Calculated properties

compound	symmetry	case	method	remark	volume [Å³/atom]	measured
Ag2 Al1 O4 Sc1	P2/m, #10	-	HSE06	-	12.4	-
Au1 Eu1	Cmcm, #63	-	PET-OMat-S (machine-learned potential)	-	27.9	-
Au2 Be1 F4	I-42m, #121	-	PBEsol	-	14.2	-
Li2 Nb1 O6 Ta1	Imm2, #44	-	PBEsol	-	12.3	-
Pd3 Se5 W1	R3, #146	-	r2SCAN-L	-	19.6	-
Bi2AsSe2	C2/m	at 6 GPa	rev-vdW-DF2	-	24.8	-
Ag2SiS3	P21/c	+2% uniaxial strain along [010]	PBEsol	-	20.6	-
B2 Ti1 V1	Amm2, #38	-	r2SCAN	-	9.8	-
MgNi8	I4/mmm	-	PBEsol	-	10.9	-
Na1 S2 Sb1	C2/m, #12	-	SevenNet-0 (machine-learned potential)	-	24.3	Na1 S2 Sb1 (P-1): volume = 23.95 Å³/atom (diffraction)
hexagonal La2O3	-	+1% uniaxial strain along [11-20]	PET-OMat-S (machine-learned potential)	-	16.6	unstrained La2O3 (Ia-3): volume = 18.62 Å³/atom (diffraction)
In2 Pb1	Fm-3m, #225	-	r2SCAN	-	32.7	-
La2InTe	R-3m	-	r2SCAN	-	35.0	-
Ti5FeSn2O	Cm	-	PBEsol	-	15.2	-
LaPtSbO6	P-31c	-	PBEsol	-	13.8	-
Bi1 Li9 Sb2	Immm, #71	+0.75% biaxial strain in the (001) plane	r2SCAN	-	18.2	-
Au2 Cu3	Fdd2, #43	-	PBEsol	-	13.8	-
Ag1 As2 In3 S2	P-4m2, #115	-	vdW-DF-C09	-	26.7	-
Mg3In2O6	R3m	-	r2SCAN+rVV10	-	12.6	-
K2ZrTaO6	Fm-3m	-	PBEsol	-	13.6	-
Ga10N8AsP	C222	-	r2SCAN	-	13.1	-
Co6 Ge2 Ni1 Si2	P3m1, #156	-	PBEsol	-	11.3	-
Ba1 Hf1 S4 Sr1	Cmmm, #65	-0.5% biaxial strain in the (001) plane	HSE06	-	26.5	-
Co4 Ni3 Pd1	P-6m2, #187	-	MACE-MPA-0 (machine-learned potential)	-	11.6	-
R-Nb2O5	-	-	PBEsol	-	13.9	volume = 14.64 Å³/atom (diffraction)
Mn1 Nb1 O3	R-3c, #167	no spin	PBEsol	-	11.1	-
Al6 Ni1 Ti1	C2, #5	-2.4% uniaxial strain along [100]	CHGNet 0.3.0 (machine-learned potential)	-	15.2	-
Cd4 S1 Sb2	I4/mmm, #139	-	N12	-	27.1	-
Au3In	I4/mmm	-	PBEsol	-	17.9	Au3In (Pmmn): volume = 17.98 Å³/atom (diffraction)
Ni7 Pb1	Fm-3m, #225	-	PBEsol	-	11.8	-
Al1 Ga1 Ir4 Ni2	P4/mmm, #123	-	r2SCAN-L	doubtful	13.4	-
beta-MoGe2	I4/mmm	+1.2% biaxial strain in the (100) plane	PBEsol	-	15.1	unstrained MoGe2 (Pnma): volume = 15.65 Å³/atom (diffraction)